Calculated properties

1. Pb2ZnS3 (Immm): PBEsol atomic volume 22 Å³ per atom
2. AuZn2Al (I-4m2): PBEsol atomic volume 15 Å³ per atom
3. K₃H₂F (Immm), at 1.5 GPa: PBEsol atomic volume 19 Å³ per atom
4. NbTi3C2N2 (I4/mmm): r2SCAN atomic volume 10 Å³ per atom
5. HfTa₃Nb₄ (P4/mmm): PET-OMat-S (machine-learned potential) atomic volume 19 Å³ per atom
6. ZnSe (zinc selenide) (R3m), -1% biaxial strain in the (0001) plane: LC-ωPBE atomic volume 22 Å³ per atom; vs lab value: unstrained ZnSe (F-43m): volume 22.55 Å³/atom (diffraction)
7. AlGaSnI₆ (R3): rVV10 atomic volume 40 Å³ per atom
8. ordered In₀.₈Ga₀.₂As (Imm2), -2% uniaxial strain along [100]: PET-OMAD-S (machine-learned potential) atomic volume 27 Å³ per atom
9. Cu₂Ga₂Se₃S (C2): PET-OMat-S (machine-learned potential) atomic volume 22 Å³ per atom
10. InGa₃P₃Sb (Pm): SCAN0 atomic volume 23 Å³ per atom
11. CdZn3TeSSe2 (Amm2): LDA atomic volume 24 Å³ per atom
12. Fr₂MoOI₅ (I4mm), -1.5% uniaxial strain along [110]: r2SCAN (remark: not the ground state) atomic volume 44 Å³ per atom
13. GeS (germanium monosulfide) (Cmcm): vdW-DF-C09 atomic volume 23 Å³ per atom; vs lab value: GeS (Pnma): volume 20.48 Å³/atom (diffraction)
14. KNbS₃ (Amm2): r2SCAN (remark: doubtful: it relaxed to a cell whose proportions differ from the given one's by over 8%) atomic volume 25 Å³ per atom
15. CaCuO2 (P4/mmm): r2SCAN atomic volume 12 Å³ per atom
16. NbVB2 (Pmc21): PBEsol atomic volume 10 Å³ per atom